MoMn2Si in Fm-3m
functional: linear response in r2SCAN
electron-phonon coupling constant λ (r2SCAN): 0.22

orthorhombic ruthenium diboride
functional: linear response in r2SCAN
electron-phonon coupling constant λ (r2SCAN): 0.39
measured: electron–phonon coupling constant = 0.45 (polycrystal, by McMillan's formula, McMillan formula)